DFT results

With GGA-PBEsol, we obtain for Sc$_{4}$SnN$_{2}$S in P$\bar{6}$m2 a density of states within about 0.2 eV of the Fermi level of 0.343 states/eV per atom, a shear modulus (Hill average) of 92.50 GPa, a Young's modulus (Hill average) of 224.6 GPa, an elastic constant C11 of 255.2 GPa, an elastic constant C12 of 70.23 GPa and an elastic constant C13 of 67.23 GPa. Calculations on Ba$_{4}$Ge$_{3}$O$_{10}$ in I4/mmm (under uniaxial strain of +1.5% in the [110] direction) with rigid-ion Morse (force field) yield a lowest optical phonon at the zone centre (negative if imaginary) of 61.87 cm⁻¹. With DFT-LDA, we obtain for Y$_{2}$ScGaN$_{4}$ in Pmmm an electron effective mass of 0.16 electron masses. Calculations on CuInGe in F-43m (on the lattice of LiInGe) with r²SCAN yield a theoretical band gap of 0.00 eV. With GGA-PBEsol, we obtain for Mo$_{2}$N in R$\bar{3}$m a density of states within about 0.2 eV of the Fermi level of 0.566 states/eV per atom and a mean Fermi velocity of 4.131 10⁵ m/s. Calculations on Ge$_{7}$C in Amm2 with r²SCAN+D3(BJ) yield a volume of 19.8 Å³ per atom. Calculations on SrBaAgBi in F-43m with PET-OMAD-S (machine-learned potential) yield a volume of 33.5 Å³ per atom. Calculations on Ti$_{3}$C$_{2}$ in C2/m with HSE yield a density of states within about 0.2 eV of the Fermi level of 0.321 states/eV per atom. With DFT-LDA, we obtain for Li$_{6}$PN in P$\bar{3}$m1 (superlattice, 2/2 stacking) an electron effective mass of 0.30 electron masses. With rev-vdW-DF2, we obtain for rhombohedral Bi$_{2}$Te$_{3}$ in R$\bar{3}$m (under uniaxial strain of -1.5% in the [11$\bar{2}$0] direction) an energy relative to the unstrained cell of 1.167 meV/atom and a uniaxial stress, positive in tension of -0.691 GPa. Calculations on wurtzite BeO in P6$_{3}$mc with HSE yield a theoretical band gap of 9.52 eV. Experimentally, it has a band gap of 10.6 eV. With MS-PBEl, we obtain for PbZrP$_{2}$O$_{8}$ in P$\bar{3}$m1 a formation energy of -2.40 eV per atom. Calculations on Mg$_{3}$Y$_{3}$RhSi$_{2}$ in P$\bar{6}$2m with PET-OMat-S (machine-learned potential) yield a formation energy of -0.64 eV per atom. With GGA-PBEsol, we obtain for RuO$_{2}$ in P4$_{2}$/mnm (biaxially strained by -1.5% in the (110) plane) a volume of 10.1 Å³ per atom. As measured, unstrained RuO2 (P42/mnm) has a volume of 10.46 Å³/atom (diffraction). Calculations on Zr$_{3}$AlC in Pm$\bar{3}$m with HISS yield a lowest optical phonon at the zone centre (negative if imaginary) of 165.8 cm⁻¹. Calculations on ZnHg$_{3}$S$_{4}$ in I$\bar{4}$2m with r²SCAN0+SOC yield a theoretical band gap of 1.85 eV. Calculations on Mg2Zn2S3Te in Amm2 with PBE0+SOC yield a volume of 23.6 Å³ per atom. Calculations on KLiF$_{2}$ in C2/m with PBEsol+D3(BJ) yield a formation energy of -2.96 eV per atom. With optB86b-vdW, we obtain for Ba$_{4}$Zn$_{3}$Bi$_{3}$ in Cm a theoretical band gap of 0.00 eV. Calculations on MoNi$_{2}$ in Cmcm with GGA-PBEsol yield a lowest optical phonon at the zone centre (negative if imaginary) of 153.9 cm⁻¹, an electron-phonon coupling constant λ of 0.206 and an electrons' mean free path at 300 K of 9.384 nm. With r²SCAN, we obtain for Cu$_{2}$PdZn$_{3}$ in P4/mmm a volume of 13.0 Å³ per atom. Calculations on In$_{6}$P$_{3}$SbAs$_{2}$ in Cm with HSEsol yield a theoretical band gap of 0.32 eV. Calculations on AuAl in P4/nmm with PET-OMAD-S (machine-learned potential) yield a volume of 16.4 Å³ per atom. Calculations on LaTi$_{5}$Al$_{4}$ in P4/mmm with HISS yield a density of states within about 0.2 eV of the Fermi level of 0.568 states/eV per atom. Calculations on Sr$_{3}$TiAl$_{2}$O$_{9}$ in P$\bar{3}$m1 (biaxially strained by -1% in the (0001) plane) with rSCAN yield a density of states within about 0.4 eV of the Fermi level of 0.535 states/eV per atom. Calculations on CuCdAlS$_{3}$ in Cm with DSH yield a theoretical smallest direct gap of 2.667 eV. With HSE, we obtain for BaMgAg in P$\bar{6}$m2 (remark: without LO-TO splitting) a highest zone-center phonon of 186 cm⁻¹. With GGA-PBEsol, we obtain for Ga$_{3}$AlN$_{4}$ in Pm a formation energy of -0.80 eV per atom. With HISS, we obtain for FrInSe$_{2}$ in R$\bar{3}$m an electron effective mass of 0.15 electron masses. Calculations on MgSc2GeO6 in R3 with GGA-PBEsol yield a bulk modulus of 167 GPa. Calculations on LiHfIrSn in F-43m with DFT-LDA yield a lowest optical phonon at the zone centre (negative if imaginary) of 154.7 cm⁻¹, a mean electronic relative permittivity of 15.93, a long-wavelength refractive index (mean over directions) of 3.992 and a birefringence (extraordinary less ordinary index) of 0.000. With GGA-PBEsol, we obtain for Sc$_{5}$Ga$_{3}$N$_{8}$ in Immm (remark: doubtful) a mean electronic relative permittivity of 10.83 and a long-wavelength refractive index (mean over directions) of 3.291.